First-principles data

Task: estimate the PET-MAD-S 1.6 (machine-learned potential) result for the indium nitride InN (uniaxially strained by -1.5% along [0001]) (remark: without LO-TO splitting).
Answer: top zone-centre optical mode 572 1/cm
Measurements on InN (F-43m) find a highest zone-centre phonon of 457 cm⁻¹ (film, Raman scattering).

Q: What does GGA-PBEsol give for the titanium oxide TiO2 (P3221) (remark: without LO-TO splitting)?
A: The top zone-centre optical mode is 975 1/cm.
Experiment gives TiO2 (rutile, P42/mnm) a highest zone-centre phonon of 826 cm⁻¹ (single crystal, B2g mode).

Task: estimate the GGA-PBE result for beta-CoGa (uniaxially strained by -0.8% along [111]) (remark: without LO-TO splitting).
Answer: top zone-centre optical mode 240 1/cm

Q: What does GGA-PBEsol give for the gallium fluoride GaF3 (R-3c) (remark: without LO-TO splitting)?
A: The top zone-centre optical mode is 639 1/cm.

Q: What does GFN1-xTB (tight binding) give for SiGe7 (P-43m) (+1% (110) biaxial strain) (remark: without LO-TO splitting)?
A: The top zone-centre optical mode is 299 1/cm.

Q: What does GGA-PBE give for the hafnium ruthenium nitride HfRuN2 (P-6m2) (remark: without LO-TO splitting)?
A: The top zone-centre optical mode is 579 1/cm.

Q: What does DFT-LDA give for SnSiTe2F2 (Pmn21) (remark: doubtful; without LO-TO splitting)?
A: The top zone-centre optical mode is 802 1/cm.

Q: What does GGA-PBEsol give for InAl3Sb4 (Amm2) (remark: without LO-TO splitting)?
A: The top zone-centre optical mode is 321 1/cm.

Task: estimate the GGA-PBEsol result for Ge3Si3N8 (P-6) (+2.4% biaxial strain in the (0001) plane, other dimensions held) (remark: without LO-TO splitting).
Answer: top zone-centre optical mode 920 1/cm

Task: estimate the GGA-PBEsol result for the indium aluminum phosphide InAl2P3 (I-4m2) (remark: without LO-TO splitting).
Answer: top zone-centre optical mode 428 1/cm

Q: What does PET-OMAD-S (machine-learned potential) give for the zirconium hafnium carbide ZrHfC2 (R-3m) (remark: without LO-TO splitting)?
A: The top zone-centre optical mode is 674 1/cm.

Q: What does PBE+D3(BJ) give for WMoS2Se2 (Pm) (-3% (001) biaxial strain) (remark: without LO-TO splitting)?
A: The top zone-centre optical mode is 440 1/cm.

Task: estimate the GGA-PBE result for the gallium oxide Ga2O3 (R3m) (remark: without LO-TO splitting).
Answer: top zone-centre optical mode 661 1/cm
Experimentally, Ga2O3 (beta (monoclinic), C2/m) has a highest zone-centre phonon of 766.2 cm⁻¹ (single crystal, Raman spectroscopy).

Q: What does GGA-PBE give for fluorite-type NiSi2 (remark: without LO-TO splitting)?
A: The top zone-centre optical mode is 312 1/cm.

Task: estimate the SevenNet-0+D3(BJ) (machine-learned potential) result for wurtzite GaP (uniaxially strained by -0.5% along [11-20]) (remark: without LO-TO splitting).
Answer: top zone-centre optical mode 329 1/cm
When unstrained GaP (F-43m) is measured, the highest zone-centre phonon is 364.2 cm⁻¹ (far-infrared ellipsometry).

Task: estimate the PET-OMat-S+D3(BJ) (machine-learned potential) result for 2H-SnS2 (P-3m1) (+5.4% [1-100]/[0001] shear strain) (remark: without LO-TO splitting).
Answer: top zone-centre optical mode 338 1/cm
Experiment gives unstrained SnS2 (P-3m1) a highest zone-centre phonon of 339 cm⁻¹ (single crystal, room-temperature far-infrared reflectivity).